At the DFT-HSE06 level, Al4CaPd2Si2Sr (space group C2) shows an average volume per atom of 19 A^3/atom. According to DFT-HSE06, Cd4HgS4Te (space group Cm) (-1.6% biaxial strain in the (001) plane) has an average volume per atom of 27 A^3/atom. According to DFT (LDA), Ta5Ti2W (space group P-4m2) has an average volume per atom of 17 A^3/atom. According to PET-OMat-S (machine-learned potential), Al2AuNi (space group P3m1) has an average volume per atom of 15 A^3/atom. According to PET-OMat-S (machine-learned potential), ordered Sn0.2Si0.8C (space group R3m) has an average volume per atom of 12 A^3/atom. At the DFT-HSE06 level, orthorhombic dichromium boride ((001) biaxial strain, ε = +2.4%) shows an average volume per atom of 9 A^3/atom. In experiments on unstrained Cr2B (I4/mcm), the volume is 9.67 Å³/atom (diffraction). According to DFT-PBEsol, Cd2HgMgTe4 (space group P3m1) has an average volume per atom of 34 A^3/atom. At the DFT-HSE06 level, Cr2Pd3Pt5 (space group Pm) (spin-restricted) shows an average volume per atom of 14 A^3/atom.